AlN (F-43m), (110) surface, 9.3 Å film by DFT-PBE → IP 5.63 eV [expt.: AlN (P63mc): ionisation energy 9.5 eV (air-exposed epitaxial film, unchanged after sputter and anneal, synchrotron ARUPS)]
orthorhombic chromium monoboride, neutral missing Cr atom (VCr), 24-atom simulation cell by DFT-PBEsol → DOS within ~0.4 eV of EF 0.619 states/eV per atom
hexagonal InAlO3 (10-10) (#194), film thickness 11.3 Å by PBE0@PBE → calculated lowest direct band-gap energy E_dir 3.737 eV
monoclinic Cu3Se2 (#8) by DFT-PBEsol (remark: doubtful) → DOS within ~0.4 eV of EF 0.553 states/eV per atom
orthorhombic Pd2SnGe (#31) by SevenNet-0 (machine-learned potential) (remark: without LO-TO splitting) → highest-frequency Γ mode without LO–TO splitting 176 cm^-1
zinc-blende AlAs (F-43m), (110) surface, 6.1 Å film by HSEsol → IP 5.86 eV [expt.: AlAs (F-43m): ionisation energy 6 eV]
hexagonal perovskite cesium magnesium chloride, substitutional Rb impurity at the Cs site (RbCs), site fraction 1/6 by DFT-PBE → a-axis lattice constant 7.409 Å, lattice constant c 6.254 Å, average distance from the dopant site to its 12 nearest neighbors 3.775 Å, ΔV/V (per-atom volumes) -1.091 %
orthorhombic PbSi2Ge3 (010) (#44), film thickness 12.2 Å by AM05 (remark: doubtful: it includes the strain energy of another functional's geometry) → γ_surf 0.95 J m-2
bct indium by DFT-PBE → atomic volume 27.5 Å³/atom [expt.: volume 26.02 Å³/atom (diffraction)]
hexagonal ZrNbN2 (#187) by DFT-PBE → atomic volume 11.4 Å³/atom
hexagonal HgZnSe2 (10-10) (#186), film thickness 10.8 Å by PBE+D4 → IP 5.27 eV
orthorhombic TiTaSi4 (110) (#22), film thickness 6.2 Å by DFT (LDA) → DOS within ~0.2 eV of EF 0.675 states/eV per atom
monoclinic Ag2BrI (100) (#12), film thickness 19.2 Å by DFT-PBE (remark: doubtful: the cells may differ in a second way, such as a distortion that only some of them made, so their differences needn't come from the stated change) → IP 5.08 eV
SnGeO4 (P-421m), (001) surface, 6.1 Å film by DFT-HSE06 → IP 9.19 eV
trigonal In3NPAs (#156) by DFT-PBE → DOS within ~0.4 eV of EF 0.114 states/eV per atom
trigonal HfZrSe2Te2 (#164), substitutional In impurity at the Hf site (InHf), site fraction 1/4 by r2SCAN+D3(BJ) → DOS within ~0.4 eV of EF 0.206 states/eV per atom
tetragonal SrAg2Si2 (#139), neutral Ag antisite on the Si site (AgSi), 25-atom supercell, referenced to the pure elements by r2SCAN+SOC (remark: doubtful: it includes the strain energy of another functional's geometry) → energy of formation 0.69 eV
gallium phosphide (GaP), neutral missing Ga atom (VGa), 32-atom cell, Ga-rich growth conditions by PET-OMat-S (machine-learned potential) → energy of formation 4.30 eV
Heusler MnNi2Sn (#225) by DFT-PBEsol → DOS within ~0.2 eV of EF 0.660 states/eV per atom, mean carrier speed at the Fermi energy 4.401 10⁵ m/s, spin polarisation in the vicinity of the Fermi level -27.68 %, maximum spin magnetic moment on a single atom 3.411 Bohr magnetons
hcp Mg (P63/mmc) by vdW-DF-C09 → atomic volume 22.6 Å³/atom [expt.: volume 23.79 Å³/atom (diffraction)]
Li2TaNbO6 (R3) by PET-OMAD-S (machine-learned potential) → atomic volume 11.1 Å³/atom
NiAs-type zirconium monotelluride, substitutional Cl impurity at the Te site (ClTe), site fraction 1/18 by DFT-PBE → DOS within ~0.4 eV of EF 0.493 states/eV per atom
orthorhombic Sc3AlInN5 (#44) by DFT-PBEsol → calculated density 5.252 g/cm3, average nearest-neighbor distance ⟨dNN⟩ 2.171 Å, a-axis lattice constant 3.126 Å, b-axis length 4.477 Å, lattice constant c 15.66 Å, average distance from In to its 6 nearest neighbors 2.298 Å
orthorhombic tantalum pentoxide (Ta2O5) (#65), (010) surface plane, film thickness 6.6 Å by LAK (remark: doubtful: it includes the strain energy of another functional's geometry) → γ_surf 0.83 J m-2